Calculated properties

TiCrGe (I4/mmm) / DFT (r2SCAN) / volume per atom 15.2 A^3/atom
Rb₃As₇ (No. 8) / r2SCAN+rVV10 / volume per atom 35.5 A^3/atom [observed: Rb3As7 (P21/c): volume 33.38 Å³/atom (diffraction)]
lanthanum cobalt oxyphosphide (No. 129) / DFT (r2SCAN) (remark: the magnetic order is undecided) / maximum local magnetic moment 0.63 Bohr magnetons / magnetic polarization J 0.10 T / absolute value of the spin polarization at EF 35 % / E(lowest non-FM order) − E(FM) 0.0 meV per magnetic atom [observed: ordered moment 0.295 μB (powder, for Co, dc magnetisation in the ferromagnetic phase), saturation moment per atom 0.075 μB (1111-type tetragonal, powder, 5 K, SQUID dc magnetization)]
Y₄AsP₃ (No. 12) / DFT (r2SCAN) / magnetic moment per atom 0.00 μB/atom
LiTlO2 (P3m1) / DFT (r2SCAN) / formation energy from the elements -1.13 eV/atom
elpasolite cesium sodium indium chloride / DFT (r2SCAN) / volumetric mass density 3.46 g/cm3 / E_hull (compound itself excluded from the hull) -18 meV/atom / atomization energy per atom 3.24 eV/atom
TlHg₃O₂F₃ (No. 166) / r2SCAN+rVV10 / magnetic moment per atom 0.00 μB/atom
Cs2AgAsSe4 (Fddd) / DFT-PBE / magnetic moment per atom 0.00 μB/atom
Cs₃CoF₆ (No. 225) / DFT (r2SCAN) / incompressibility 38 GPa
Be₂Cl₃F (No. 162) / r2SCAN+rVV10 / calculated minimum direct energy gap 7.09 eV
NaCl-type lanthanum monoxide / DFT-PBE / formation energy from the elements -2.82 eV/atom
RhVO₄H (No. 10) / DFT (r2SCAN) (remark: the magnetic order is undecided) / magnetic moment per atom 0.14 μB/atom
K5Nb(CN)8 (P31m) / DFT (r2SCAN) / volumetric mass density 1.77 g/cm3 / atomization energy per atom 5.14 eV/atom
perovskite YGaO3 (Pnma) / DD-r2SCANH with spin-orbit coupling / calculated band gap Eg 6.94 eV
arsenic trioxide (No. 227) / DFT-PBE / volume per atom 20.9 A^3/atom [observed: As2O3 (P21/c): volume 15.30 Å³/atom (diffraction)]
bytízite (Cu₃SbSe₃) / hybrid DFT (HSE06) / calculated minimum direct energy gap 1.49 eV
GeS₂Br₆F₆ (No. 205) / r2SCAN+D4 / volume per atom 28.1 A^3/atom
Mg3CrS4 (Pm-3m) / DFT-PBE / formation energy from the elements -1.19 eV/atom
Li4Pb (R-3m) / DFT (r2SCAN) / modulus of rigidity (G) 13.5 GPa / Young's modulus E 34 GPa
CsUS₃ (No. 221) / r2SCAN+rVV10 / maximum local magnetic moment 1.22 Bohr magnetons / magnetic polarization J 0.00 T
HgAuSI (No. 49) / r2SCAN+rVV10 / volumetric mass density 7.05 g/cm3 / atomization energy per atom 2.42 eV/atom
Cs₂LiScI₆ (No. 166) / r2SCAN+rVV10 / volume per atom 39.6 A^3/atom
MgMn₂SeF₄ (No. 115) / r2SCAN+U / magnetic moment per atom 0.00 μB/atom
ZnIn₂SiP₄ (No. 121) / r2SCAN+rVV10 / magnetic moment per atom 0.00 μB/atom
Rb₂Na₄O₃ (No. 164) / r2SCAN+U / calculated band gap Eg 1.07 eV
CsSrBr₂Cl (No. 63) / r2SCAN with spin-orbit coupling / valence-band-edge spin splitting calculated with r²SCAN 0.000 meV / αR (VBM, r2SCAN) 0.00 eV Å / r²SCAN spin-splitting energy ΔE at the CBM 0.000 meV / Rashba coupling strength αR at the bottom of the conduction band in r2SCAN 0.00 eV Å / valley splitting energy at the top of the valence band with the r2SCAN meta-GGA 0.000 meV
NaSbSe₂ (No. 15) / HSEsol / formation energy from the elements -0.71 eV/atom
NiBe2B2 (P4/mbm) / DFT-PBE / magnetic moment per atom 0.00 μB/atom
TlBa₂FeO₅ (No. 123) / r2SCAN+U / calculated minimum direct energy gap 1.03 eV
FeIr₃ (No. 221) / DFT (r2SCAN) / volumetric mass density 19.05 g/cm3 / atomization energy per atom 6.59 eV/atom / DOS(EF) 0.934 per eV per atom [observed: density 19.3 g/cm³ (chengdeite, X-ray density)]
LaYSi₄ (No. 119) / DFT (r2SCAN) / incompressibility 85 GPa
CsNaAgF6 (P4/nmm) / DFT (r2SCAN) / volume per atom 19.2 A^3/atom